Computed values

S2Se4V2W (No. 156), spins ferromagnetic / rev-vdW-DF2 / volume 19.8 Å³/atom
LuO2P2YZn2 (No. 10) / DFT-PBEsol / volume 15.7 Å³/atom
Fe4TaZn (No. 216) / DFT-HSE06 (remark: doubtful) / volume 14.0 Å³/atom
C6H11NSe5 (No. 1), at 4 GPa / rVV10 / volume 10.9 Å³/atom
Mg2ScSbN4 (Pmn21) / DFT-PBEsol / volume 13.6 Å³/atom
Co2Ni (No. 12) / DFT-r2SCAN / volume 10.7 Å³/atom
Mo3Sb2V3 (No. 155) / SevenNet-l3i5 (machine-learned potential) / volume 15.8 Å³/atom
BrCl7In2O2Ta2 (No. 1) / rev-vdW-DF2 / volume 24.3 Å³/atom
AlMgPt2 (No. 123) / DFT-r2SCAN / volume 14.9 Å³/atom
NbSe4Y (No. 15) / MACE-MPA-0 (machine-learned potential) / volume 25.2 Å³/atom
Fe7Pd9 (No. 139), -0.5% biaxial strain in the (110) plane / SevenNet-l3i5 (machine-learned potential) (remark: not the ground state; doubtful: it relaxed to a cell whose proportions differ from the given one's by over 8%) / volume 14.0 Å³/atom
CSn13 (No. 44) / DFT-PBEsol / volume 31.5 Å³/atom
C7Ge8Si (No. 156), at 2 GPa / r2SCAN+rVV10 / volume 13.2 Å³/atom
NaSe2Tb (No. 166) / DFT-PBEsol / volume 25.2 Å³/atom
epsilon1-Cu3Ge (Pmmn), +1.6% uniaxial strain along [010] / DFT-r2SCAN / volume 12.4 Å³/atom
Cu2Te (Cmcm), -1% biaxial strain in the (010) plane / r2SCAN+D3(BJ) / volume 18.9 Å³/atom
AsCaFePRh (No. 44) / DFT-r2SCAN / volume 16.8 Å³/atom
Cu7Ni (No. 225) / DFT-PBEsol / volume 11.2 Å³/atom
Ir4Mn (C2/m), at 8 GPa / DFT-r2SCAN / volume 13.8 Å³/atom
Be2Hg3S5 (No. 160) / DFT-HSE06 / volume 21.0 Å³/atom
ordered Sb2Se0.5S0.5 (No. 164) / optPBE-vdW / volume 28.9 Å³/atom
C3GeSi (No. 44), at 2.5 GPa / DFT-PBEsol / volume 9.8 Å³/atom
Fe3Ir2Ni5 (No. 156), +1.5% uniaxial strain along [0001] / PET-OMat-S (machine-learned potential) / volume 12.2 Å³/atom
P5ScY4 (No. 87) / DFT-PBEsol / volume 21.2 Å³/atom
Nb2Re2S5Te3 (No. 156) / rev-vdW-DF2 / volume 20.4 Å³/atom
Pt2RuSi5Ti (No. 156) / MACE-MPA-0 (machine-learned potential) / volume 16.2 Å³/atom
AlCoGa (No. 131), +1% uniaxial strain along [001] / DFT-r2SCAN / volume 14.6 Å³/atom
Co2Ga3 (No. 164) / SevenNet-0 (machine-learned potential) / volume 13.7 Å³/atom
C10H8BrN3O2 (P21/m), +1% biaxial strain in the (001) plane / rVV10 / volume 10.7 Å³/atom; vs observed: unstrained C10H8BrN3O2 (P21/m): volume 11.25 Å³/atom (295 K, diffraction)
C4H6N2S2Pb (No. 59) / HSE06+D3 / volume 14.6 Å³/atom
B11 AuTi (No. 129), -1.6% uniaxial strain along [001] / vdW-DF / volume 17.8 Å³/atom; vs observed: unstrained AuTi (Pm-3m): volume 17.23 Å³/atom (diffraction)
GaAl3N2Sb2 (Pm) / rev-vdW-DF2 / volume 18.5 Å³/atom